crystal; symmetry; method; volume per atom [Å³ per atom]; lab value
CeK2O6Te; Fm-3m; DFT (r2SCAN); 14.4; -
Co2Rh5Pt5; C2/m; DFT (r2SCAN); 14.1; -
Ir4Ti3Zr; P4/mmm; DFT (r2SCAN); 15.6; -
Ge6Mg7Nd4; C2/m; DFT (r2SCAN); 22.9; -
La6Y5Mg; Immm; DFT (r2SCAN); 35.0; -
InNi9Sb2; P4/mmm; DFT (r2SCAN); 12.6; -
caesium (Cs); Cmcm; DFT (r2SCAN); 124.5; Cs (Im-3m): volume = 110.45 Å³/atom (5 K, diffraction)
AlPd2Zr; P4/mmm; DFT (r2SCAN); 16.1; -
Ag3Ca2Cl8; C2/m; r2SCAN+rVV10; 25.1; -
BiO6Sr2Y; Fm-3m; DFT (r2SCAN); 15.3; -
TlMgPuCl6; P-31c; r2SCAN+rVV10; 29.9; -
Co3VSe2S2; Cmm2; DFT (r2SCAN); 19.6; -
Se3Sr2Zn; Pnma; r2SCAN+rVV10; 26.3; -
LaPt10Y; Pmmm; DFT (r2SCAN); 18.4; -
C13H15N2O5PS; P-1; r2SCAN+rVV10; 9.8; -
In3PtSr; Pnma; DFT (r2SCAN); 24.9; -